cubic CoP3 (space group Im-3) / GGA-PBE / V/N 14.4 Å³/atom [measured: volume = 14.33 Å³/atom (diffraction)]
kesterite-type SnHgCu2Se4 / SevenNet-l3i5 (machine-learned potential) / V/N 25.5 Å³/atom [measured: SnHgCu2Se4 (I-42m): volume = 24.25 Å³/atom (diffraction)]
rutile FeF2 / SevenNet-l3i5 (machine-learned potential) / V/N 12.8 Å³/atom [measured: volume = 12.16 Å³/atom (diffraction)]
rhombohedral AlInSe3 (space group R-3c) / MACE-MPA-0 (machine-learned potential) / V/N 23.5 Å³/atom
Li2O (space group Fm-3m) / r2SCAN+D3(BJ) / V/N 8.0 Å³/atom [measured: volume = 8.23 Å³/atom (diffraction)]
trigonal SnGeSi2O8 (space group P3), under 6 GPa pressure / MACE-MPA-0+D3(BJ) (machine-learned potential) / V/N 16.2 Å³/atom
CrMoC2 (space group R-3m) / SevenNet-0 (machine-learned potential) / V/N 9.6 Å³/atom
rhombohedral Sn2C3 (space group R3m) / rev-vdW-DF2 / V/N 14.2 Å³/atom
trigonal Zn2SSe (space group P3m1), uniaxially strained by +1.5% along [11-20] / PET-OMat-S (machine-learned potential) / V/N 22.0 Å³/atom
hexagonal PbAg2Si (space group P6_3/mmc) / r²SCAN / V/N 22.4 Å³/atom
rhombohedral Ni2PtCo2 (space group R-3m), biaxial ε∥ = -0.8%, (0001) plane / EAM (force field) / V/N 11.7 Å³/atom
half-Heusler NiHfSi / LDA / V/N 15.2 Å³/atom
rhombohedral Zn3Cd2S3Se2 (space group R3m), biaxial ε∥ = -1.6%, (0001) plane / LDA / V/N 21.5 Å³/atom
rutile TiO2 / GGA-PBEsol / V/N 10.3 Å³/atom [measured: volume = 10.41 Å³/atom (diffraction)]
TiCoCu2 (space group P4mm), +1% biaxial strain in the (001) plane / GGA-PBEsol / V/N 12.3 Å³/atom
HfMo2N3 (space group P63/mmc), +3% biaxial strain in the (11-20) plane / PET-OMat-S (machine-learned potential) / V/N 11.1 Å³/atom